First-principles data

TiNi [P31m] was studied in r2SCAN, where its Fermi-level density of states equals 0.72 per eV per atom. ErPd2Si2 [I4/mmm] was studied in r2SCAN, where its bulk modulus equals 145 GPa. Within r2SCAN + spin-orbit coupling, RbPSe6 [Pca2_1] is found to have an energy separation of the spin-split valence bands of 18 meV and a conduction-electron spin splitting of 16 meV. Within HSE06, ZnAl2Se4 [P-42m] is found to have a calculated direct gap E_g^dir of 3.09 eV and a calculated E_g^SOC of 2.99 eV. In experiments on ZnAl2Se4 (I-4), the band gap is 3.5 eV (single crystal, 298 K) and the band gap is 3.52 eV (13 K, optical energy gap).